DFT results

Ti$_{2}$VC$_{3}$ in I4/mmm, #139
functional: PBEsol
elastic constant C33: 609.2 GPa
elastic constant C44: 187.5 GPa
Poisson's ratio (Hill average): 0.212
longitudinal speed of sound in a polycrystal: 10.21 km/s
transverse speed of sound in a polycrystal: 6.173 km/s
elastic Debye temperature: 959.7 K

wurtzite beryllium selenide in P6$_{3}$mc, #186
functional: HSE06@PBE
theoretical band gap: 4.0 eV
lab value: BeSe (F-43m): band gap 4.2 eV

3R-copper aluminum dioxide
functional: HSEsol
theoretical band gap: 3.5 eV

chalcopyrite magnesium germanium diarsenide
functional: PET-OMAD-S (machine-learned potential)
formation energy: -0.2 eV/atom

rhombohedral elemental antimony, 1.5 GPa
functional: PBEsol
Drude plasma energy (along c): 2.043 eV
resistivity times mean free path, ρλ (mean over directions): 57.64 10⁻¹⁶ Ω m²
resistivity times mean free path, ρλ (in the basal plane): 48.39 10⁻¹⁶ Ω m²
resistivity times mean free path, ρλ (along c): 93.33 10⁻¹⁶ Ω m²

ordered Sc$_{0.5}$Ga$_{0.5}$N in P3m1, #156, (0001) biaxial strain, ε = -3%
functional: PBEsol on HSE06 bands+SOC
electron mobility at 300 K (mean over directions): 696.0 cm²/(V s)
electron mobility at 300 K (in the strained plane, on average): 801.8 cm²/(V s)
electron mobility at 300 K (normal to the strained plane): 484.2 cm²/(V s)
hole mobility at 300 K (mean over directions): 20.00 cm²/(V s)
hole mobility at 300 K (in the strained plane, on average): 28.91 cm²/(V s)
hole mobility at 300 K (normal to the strained plane): 2.170 cm²/(V s)

Li3Ga2 in R-3m, +5.4% shear strain between [0001] and [11-20]
functional: MACE-MPA-0 (machine-learned potential)
energy relative to the unstrained cell: 3.643 meV/atom
shear stress: 1.420 GPa

BaGe (barium monogermanide) in Cmcm, #63
functional: PBEsol
remark: doubtful
mean Fermi velocity: 3.157 10⁵ m/s
Drude plasma energy (mean over directions): 2.036 eV
resistivity times mean free path, ρλ (mean over directions): 51.47 10⁻¹⁶ Ω m²

α-hafnium metal, +6.75% shear deformation between [1$\bar{1}$00] and [11$\bar{2}$0]
functional: PET-OMat-S (machine-learned potential)
remark: without LO-TO splitting
highest zone-center phonon: 94 cm-1

rock-salt rubidium fluoride, 3 GPa
functional: PET-OMAD-S (machine-learned potential)
remark: without LO-TO splitting
highest zone-center phonon: 183 cm-1
lab value: RbF (Fm-3m) at ambient pressure: highest zone-centre phonon 156 cm⁻¹ (far-infrared reflection)

KLaO$_{2}$ in R$\bar{3}$m, #166
functional: PET-OMAD-S (machine-learned potential)
elastic constant C44: 45.63 GPa
Poisson's ratio (Hill average): 0.212
longitudinal speed of sound in a polycrystal: 6.273 km/s
transverse speed of sound in a polycrystal: 3.792 km/s
elastic Debye temperature: 476.4 K

WSiC2 in P63mc
functional: PET-OMAD-S (machine-learned potential)
formation energy: 0.3 eV/atom

BGaP$_{2}$ in R3m, #160
functional: r²SCAN
hole mass (harmonic mean over directions): 0.260 m_e
shear modulus (Hill average): 84.78 GPa
Young's modulus (Hill average): 203.6 GPa
elastic constant C11: 217.4 GPa
elastic constant C12: 51.45 GPa

IrRhAl$_{2}$ in P4/mmm, #123
functional: r²SCAN
resistivity at 300 K: 5 μΩ cm

α-Ti in P63/mmc, +0.8% biaxial strain in the (0001) plane
functional: PBEsol
remark: without LO-TO splitting
highest zone-center phonon: 198 cm-1

cubic trilithium antimonide
functional: PET-MAD-S 1.6 (machine-learned potential)
volume: 17 Å³/atom
lab value: volume 17.64 Å³/atom (diffraction)

nickeline (NiAs) in P63/mmc
functional: WC
density of states within about 0.2 eV of the Fermi level: 0.568 states/eV per atom

In$_{2}$AlPAs$_{2}$ in I$\bar{4}$m2, #119
functional: HSE06
theoretical smallest direct gap: 1.512 eV

zinc-blende boron nitride, -4.5% biaxial strain in (001), no Poisson relaxation
functional: PBE
theoretical band gap: 4.1 eV
lab value: unstrained BN (zincblende, F-43m): band gap 6.4 eV (300 K, indirect)

rock-salt magnesium selenide
functional: PBEsol on HSE06 bands+SOC
electron mobility at 300 K (mean over directions): 147.6 cm²/(V s)
hole mobility at 300 K (mean over directions): 23.92 cm²/(V s)

ScAlGaN$_{3}$ in P3m1, #156
functional: PBE
elastic Debye temperature: 815.6 K

AgPt in P4/mmm
functional: EAM (force field)
volume: 15 Å³/atom

MgGeO3 in R-3c
functional: MACE-MPA-0+D3(BJ) (machine-learned potential)
formation energy: -2.2 eV/atom
lab value: MgGeO3 (phase not stated): formation enthalpy -1208.3 kJ/mol, or -2.5046 eV/atom (298 K)

ZrTaAl$_{2}$ in P4/mmm, #123
functional: PET-OMAD-S (machine-learned potential)
bulk modulus: 129 GPa